## RbFe2S3 in Cmcm, no. 63
PBEsol results
magnetic moment: 0.14 μB/atom

## YGa2N3 in P3m1, no. 156
PET-OMat-S (machine-learned potential) results
remark: without LO-TO splitting
highest zone-center phonon: 670 cm-1

## Cu2ZnSnS4 in I-42m, +2.4% biaxial strain in the (100) plane
MACE-MPA-0 (machine-learned potential) results
volume: 20.7 Å³/atom
measured: unstrained Cu2ZnSnS4 (I-4): volume 20.02 Å³/atom (293 K, diffraction)

## PdNiSn2 in Pmc21, -3% uniaxial strain along [010]
PET-OMat-S (machine-learned potential) results
energy relative to the unstrained cell: 2.297 meV/atom
uniaxial stress, positive in tension: -1.296 GPa

## RuAl2 in I4/mmm, no. 139, at 20 gigapascals
PBEsol results
lowest optical phonon at the zone centre (negative if imaginary): 306.4 cm⁻¹

## ZnCdSeTe in Pmm2, no. 25, +2% strain along the [010] axis, no transverse cell relaxation
GLLB-SC results
electron effective mass: 0.09 m_e

## 3C-SiC in F-43m, no. 216, -1.5% (111) biaxial strain
PBE results
volume: 10.2 Å³/atom
measured: unstrained SiC (F-43m): volume 10.35 Å³/atom (diffraction)

## ZnAl2SiO6 in P-3m1
PBE+D3(BJ) results
volume: 10.3 Å³/atom

## ideal beta-cristobalite GeO2
PBE results
remark: doubtful
hole mass (harmonic mean over directions): 1.855 m_e

## SbTe2, sheet
PBE results
work function: 5.12 eV

## PtSSe in C2/m, no. 12, -2.4% (001) biaxial strain
LDA results
volume: 17.4 Å³/atom

## Ca2FeSi3 in P6/mmm, no. 191
PBE results
largest spin moment on one atom: 2.700 μB

## LiBeAs in P4/nmm
r2SCAN+D3(BJ) results
calculated band gap: 1.41 eV

## CuTlSe2 in I-42d, no. 122, (001) biaxial strain, ε∥ = +1.5%, ε⊥ = 0
PBE+U results
calculated band gap: 0.00 eV

## Hf3Ti3C4 in P3m1, no. 156
r²SCAN results
formation energy: -0.86 eV/atom

## TiNbTe4 in P-6m2, no. 187, at 4 gigapascals
r2SCAN+rVV10 results
density of states within about 0.2 eV of the Fermi level: 0.646 states/eV per atom

## CaSnZr2O6 in P4/mmm
LAK results
remark: doubtful: it includes the strain energy of another functional's geometry
formation energy: -3.01 eV/atom

## FeB in Pnma, no. 62
PBEsol results
density of states within about 0.2 eV of the Fermi level: 0.791 states/eV per atom
spin polarisation near the Fermi level: -77.54 %
largest spin moment on one atom: 1.161 μB
measured: ordered moment 1.1 μB (for Fe, 4 K, magnetisation)

## NaCrO2 in C2/m, +1.5% biaxial strain in the (001) plane
PET-OMat-S (machine-learned potential) results
volume: 11.0 Å³/atom

## LiBSiO4 in I-4
PBEsol results
static dielectric constant: 6.2

## ZrSn2PtSe8 in C2/m, +4.5% shear strain between [001] and [010]
PBE0 results
calculated smallest direct gap: 1.403 eV

## Li2La2Ti3Se10 in I4/mmm, no. 139, at 4 gigapascals
r²SCAN results
density of states within about 0.4 eV of the Fermi level: 0.139 states/eV per atom

## Mn2AuZn in P4/mmm
LDA results
magnetic moment: 0.00 μB/atom

## OsPAs in Pmn21, no. 31
PBEsol results
electron effective mass: 0.73 m_e